Compound & Space group & System & Method & Computed smallest direct gap [eV] & measured \\
\hline
Al₂TeSe & P6̄m2 & - & PBEsol+D3(BJ) & 1.204 & - \\
thiophosphoryl fluoride & Pmn2₁ & at 4 GPa & DFT (LDA) & 4.477 & - \\
CdI2-type hafnium diselenide & - & +1.12% shear strain between [11-20] and [1-100] & evGW@r2SCAN & 2.623 & unstrained HfSe2 (1T, P-3m1): smallest direct gap = 2.02 eV (reflectivity) \\
Al₃N₂As & Cmc2₁ & - & DD-r2SCANH & 3.371 & - \\
Ba2CdSb2 & Cmc21 & - & WC & 0.548 & - \\
ε-indium monoselenide & P6̄m2 & - & r2SCAN+D3(BJ) & 0.831 & band gap = 1.31 eV (4 K, near-band-edge photoluminescence peak) \\
Ne & Im-3m & - & GW (G0W0@PBEsol) & 19.61 & Ne (solid, Fm-3m): band gap = 21.58 eV \\
HgZnO2 & R-3m & - & DD-r2SCANH & 2.801 & - \\